monoclinic Cu2Hg3Ga2S2Cl6 (C2/c) | HSEsol | enthalpy of formation: -0.78 eV/atom
cubic ZnIr2Se4 (Fd-3m), temperature: 600, bands: hse06, carriers: electrons, doping: 19 | AMSET without the carriers' screening of phonons (r2SCAN's bands fitted to HSE06's, with spin-orbit coupling) | n-type Seebeck coefficient S (10¹⁹ cm⁻³, 600 K, AMSET): -432 uV/K
FrPbAt3 (R-3c), (10-14) surface | r2SCAN+rVV10 | surface energy: 0.19 J/m²
orthorhombic In2S3 (indium sulphide) (Fddd) | r²SCAN | bulk modulus B: 51 GPa; vs observed: In2S3 (I41/amd): bulk modulus = 57 GPa (powder, 300 K, synchrotron X-ray diffraction in a diamond anvil cell)
rhombohedral Sn3GeTe4 (R3m), temperature: 300 | PBEsol | lattice thermal conductivity κl parallel to c at T = 300 K from Boltzmann transport calculations with the PBEsol functional: 1.78 W/(m K)
monoclinic KCuTe2Se2 (P2_1) | r²SCAN | enthalpy of formation: -0.45 eV/atom
AuSbTe (C2/c) | r2SCAN+rVV10 | calculated min. direct gap: 0.52 eV
orthorhombic GeAsSe (Pnna) | r2SCAN+rVV10 | lattice thermal conductivity along the most conductive direction at 300 K (BTE, r2SCAN): 5.24 W/(m K)
orthorhombic Cs4SeCl2 (Cmmm) | r²SCAN | mass per unit volume: 3.13 g/cc | E_hull (compound itself excluded from the hull): 79 meV/atom | cohesive energy of the solid: 2.88 eV/atom
MgTeS3 (P63), (10-10) surface | r2SCAN+rVV10 | E_vac − E_VBM: 6.02 eV
SbTe4 (R-3m) | rev-vdW-DF2 | mass per unit volume: 6.55 g/cc | E_hull (compound itself excluded from the hull): 49 meV/atom | DOS(EF): 0.61 per eV per atom
orthorhombic Li3TaSb8O16 (C222) | r2SCAN+rVV10 with the gap of HSE06, with independent particles | 193 nm k value of the film: 1.30 | thin-film refractive index (n) at λ = 193 nm: 2.16
triclinic Ba4Ca2Si6O12(CN2)3N2 (P-1) | PBE0 | calculated min. direct gap: 5.77 eV | calculated electronic band gap Eg with SOC included: 5.67 eV | mass per unit volume: 3.59 g/cc | E_hull (compound itself excluded from the hull): 43 meV/atom
BaSr3OTe3 (P4/nmm) | r²SCAN | magnetization M: 0.00 μ_B/atom
Mg2Zn3Ga (P63/mmc) | r²SCAN | V/N: 16.4 Å3/atom
trigonal Mg3Zn3Mn2Mo7ON14 (P3m1) | HSE06 | calculated band gap: 1.06 eV
orthorhombic La3AlPo6 (Cmc2_1) | r²SCAN | magnetization M: 0.00 μ_B/atom
hexagonal W2Si3As3Se4 (P-6), temperature: 300 | r2SCAN+D4 | average LTC at 300 K excluding isotope scattering, from r2SCAN Boltzmann transport calculations: 47.87 W/(m K) | relative weight of four-phonon processes in the scattering of heat-conducting phonons at 300 K (r2SCAN Boltzmann transport): 7.4 % | r2SCAN BTE mean free path Λ50 at 50% thermal conductivity accumulation at 300 K: 270.8 nm
tetragonal RhZnIn2 (P4_2/mnm) | r²SCAN | V/N: 20.7 Å3/atom
monoclinic Zn10Si9As14P2Te4 (C2) | r2SCANh | calculated min. direct gap: 1.95 eV | calculated electronic band gap Eg with SOC included: 1.78 eV | mass per unit volume: 4.82 g/cc | E_hull (compound itself excluded from the hull): 34 meV/atom
triclinic Ba3Al6Si2O16 (P1) | HSE06 | calculated min. direct gap: 6.11 eV | calculated electronic band gap Eg with SOC included: 6.06 eV
rhombohedral Ba2Ta3Nb12O32 (R3) | r²SCAN (remark: the magnetic order is undecided) | maximum on-site magnetic moment: 0.06 Bohr magnetons | magnetization: 0.01 T | absolute spin polarisation at the Fermi level: 40 % | min(E_non-FM) − EFM: 1.2 meV per magnetic atom
Cr2NbN3 (P63/mmc) | r²SCAN | V/N: 9.5 Å3/atom
orthorhombic CuSbTe (Pnma) | r²SCAN | magnetization M: 0.00 μ_B/atom